Computed values

crystal & space group & system & measured & theory & remark & result \\
\hline
PI5 & P4/nmm & at a pressure of 8 GPa & - & r2SCAN+D3(BJ) & - & unit-cell parameter a 7.906 Å; length of lattice vector c 5.914 Å; crystallographic density Dx 5.979 g/cm^3; ⟨dNN⟩ 2.508 Å; shortest bond length from I to its first coordination sphere 2.390 Å; d_max from I to its first coordination shell 2.568 Å \\
La2Te2S & R-3m & (0001)-plane biaxial strain: -3% & - & HSE06+D3 & - & calculated lowest direct band-gap energy E_dir 1.607 eV; directionally averaged hole effective mass (harmonic mean) 0.537 m_0; E_strained − E_unstrained 14.07 meV per atom; average of the two in-plane principal stresses (tension taken as positive) -2.282 GPa \\
CsBe4As3 & P4/mmm & +1.5% uniaxial strain along [001] & - & DFT-PBEsol & - & me* 0.36 m_0 \\
LaAlRu2O6 & R3 & on the lattice of LaScRu2O6 & - & DFT-r2SCAN & - & magnetic moment 0.20 μ_B/atom \\
CeFe3B2 & P6/mmm & - & - & PET-OMat-S (machine-learned potential) & - & c44 105.1 GPa; VRH Poisson's ratio 0.283; longitudinal wave speed cL in a polycrystal 6.343 km s⁻¹; S-wave velocity of the polycrystalline material 3.488 km s⁻¹; Debye temperature from elastic constants 519.9 K \\
AgCu5P & P4/mmm & (100)-plane biaxial strain: +2.4% & - & WC & - & calculated band-gap energy 0.00 eV \\
La2NiAl4Ge2 & I4/mmm & - & - & vdW-DF-cx & doubtful: it includes the strain energy of another functional's geometry & formation energy from the elements -0.64 eV per atom \\
AgAl3In2Se8 & P-4 & - & - & vdW-DF-cx & - & me* 0.17 m_0 \\
Mn4Co2GaSi & P-4m2 & +2.4% biaxial (001) strain at constant perpendicular cell length & - & DFT-PBEsol & doubtful & calculated band-gap energy 0.00 eV \\
Mg2Zn4Se5Te & Cm & - & - & PET-OMAD-S (machine-learned potential) & without LO-TO splitting & highest optical phonon frequency at Γ 304 cm⁻¹ \\
C12H10Se2 & P2_1/c & - & - & r2SCAN+D3(BJ) & - & formation energy from the elements 0.16 eV per atom \\
MnB & Cmcm & +3% biaxial strain in the (001) plane & unstrained MnB (Cmcm): saturation moment per atom = 0.77 μB (10 K, vibrating-sample magnetometry) & DFT-HSE06 & - & magnetic moment 1.34 μ_B/atom \\
W3S2Se4 & P3m1 & - & - & r2SCAN+D3(BJ) & - & calculated band-gap energy 0.74 eV \\
Ag2B2S3Se & P1 & P1 order with 40% unlike pairs & - & DFT-PBEsol & - & formation energy from the elements -0.23 eV per atom \\
MgScAlTe4 & I-4 & under uniaxial strain of +0.5% in the [110] direction & - & DFT-r2SCAN & - & E_strained − E_unstrained 0.093 meV per atom; uniaxial stress (+ tensile, − compressive) 0.183 GPa \\
FeMnO3 & P2_1/m & at a pressure of 4 GPa & - & DFT (LDA) & - & magnetic moment 1.40 μ_B/atom \\
Cs3BiBr6 & Fm-3m & - & - & DFT-HSE06 & - & calculated lowest direct band-gap energy E_dir 4.256 eV \\
Cd4PbTe5 & R-3m & - & - & DFT-PBEsol & - & mean atomic volume 28.1 Å³/atom \\
HgZn7S7Se & P3m1 & - & - & optB88-vdW & - & mean atomic volume 21.5 Å³/atom \\
Pt5CuP & P4/mmm & (001)-plane biaxial strain: +0.75% & - & DFT-r2SCAN & - & mean atomic volume 15.0 Å³/atom \\
TiPdAu & I4mm & under uniaxial strain of -3% in the [110] direction & - & SevenNet-l3i5 (machine-learned potential) & - & mean atomic volume 16.3 Å³/atom \\
K2NaLaF6 & I4/m & (001)-plane biaxial strain: +0.75% & - & DFT-r2SCAN & - & me* 0.57 m_0 \\
Ru2CoPt4Cu & P4/mmm & (001)-plane biaxial strain: -1% & - & DFT-PBEsol & - & strain perpendicular to the (001) plane 1.101 % \\
MoSe2 & Pa-3 & - & - & BLYP & - & magnetic moment 0.59 μ_B/atom \\
LiIn5S4Se4 & P-42m & +2% uniaxial deformation along [110], cell otherwise fixed & - & GW (G0W0 from HSE06) & - & calculated band-gap energy 2.43 eV \\
Pb2MnO3 & P-3m1 & on the lattice of Ba2MnO3 & - & PBEsol+DMFT & - & largest long-lived d-shell local moment in the paramagnetic state 4.885 μ_B; maximum equal-time d-shell moment 4.897 μ_B \\
Ag6Pd & R-3 & - & - & DFT-PBEsol & without LO-TO splitting & highest optical phonon frequency at Γ 173 cm⁻¹ \\
CrAl12 & Im-3 & - & - & DFT-PBEsol & - & unit-cell parameter a 7.458 Å; crystallographic density Dx 3.009 g/cm^3; ⟨dNN⟩ 2.657 Å \\
SrCuSb2 & P4/nmm & - & - & PET-OMat-S (machine-learned potential) & - & formation energy from the elements -0.50 eV per atom \\
CoPd2PtS6 & R-3 & - & - & DFT-HSE06 & - & calculated band-gap energy 0.00 eV \\
Ni8B3C & P422 & (110)-plane biaxial strain: +2.4% & - & HISS & - & mean atomic volume 8.6 Å³/atom \\
Na2ScCrSe4 & P2/m & parallel spins & - & DFT-PBEsol & - & largest on-site spin moment 2.931 μ_B \\